First-principles data

GaInSSe [P-6m2, no. 187]
functional: DFT-LDA
computed largest gap near E_F: 0.425 eV
computed E_LUMO − E_HOMO: 0.425 eV

chalcopyrite ZnGeP2, neutral zinc-on-germanium antisite defect (Zn_{Ge}), 32-atom host supercell
functional: GGA-PBEsol
computed largest gap near E_F: 0.959 eV
computed E_LUMO − E_HOMO: 0.000 eV
measured: undoped ZnGeP2 (I-42d): band gap = 2.0 eV (single crystal, absorption edge and electroreflectance)

Al4N3P [Pm, no. 6], neutral missing aluminum atom (v_{Al}) (site 4 of 4), (001) biaxial strain ε = +1.5% (indexed on the ordered crystal's axes), 32 atoms per cell
functional: HSE03
computed largest gap near E_F: 0.670 eV
computed E_LUMO − E_HOMO: 0.484 eV
total magnetic moment per cell: 1 μ_B
maximum site-projected spin moment: 0.468 μ_B

Ge3As4 [P-43m, no. 215]
functional: PBE0@PBE
computed largest gap near E_F: 1.181 eV
computed E_LUMO − E_HOMO: 1.181 eV

Ge3Si [Cm, no. 8], neutral missing germanium atom (v_{Ge}) (site 8 of 9), 36-atom host supercell
functional: mBJ
computed largest gap near E_F: 0.466 eV
computed E_LUMO − E_HOMO: 0.000 eV

LiKTe [P4/nmm, no. 129], neutral missing tellurium atom (v_{Te}), biaxially strained by +1.5% in the (001) plane, cell of 24 atoms
functional: HSE
computed largest gap near E_F: 1.746 eV
computed E_LUMO − E_HOMO: 1.197 eV

AlIn3N4 [P3m1, no. 156], oxygen replacing nitrogen (O_{N}) (site 4 of 4), substituted fraction x = 1/16
functional: revPBE+D3
computed largest gap near E_F: 0.241 eV
computed E_LUMO − E_HOMO: 0.000 eV

AlGa3P4 [Pmm2, no. 25]
functional: HSE06@PBE
computed largest gap near E_F: 2.274 eV
computed E_LUMO − E_HOMO: 2.274 eV

2H-AlP, arsenic replacing phosphorus (As_{P}), substituted fraction x = 1/18
functional: RPBE
computed largest gap near E_F: 2.027 eV
computed E_LUMO − E_HOMO: 2.027 eV
measured: undoped AlP (F-43m): band gap = 2.5 eV (4 K, excitonic edge of the indirect gap)

Al2Ga3P5 [Cm, no. 8], germanium replacing phosphorus (Ge_{P}) (site 4 of 5), substituted fraction x = 1/15
functional: GGA-PBEsol
computed largest gap near E_F: 1.139 eV
computed E_LUMO − E_HOMO: 0.000 eV

Zn2Cd2MgS5 [R3m, no. 160]
functional: DFT-LDA
computed largest gap near E_F: 1.278 eV
computed E_LUMO − E_HOMO: 1.278 eV

Al2GaInO6 [Cm, no. 8], lead replacing indium (Pb_{In}), substituted fraction x = 1/4
functional: PW91
computed largest gap near E_F: 1.022 eV
computed E_LUMO − E_HOMO: 0.000 eV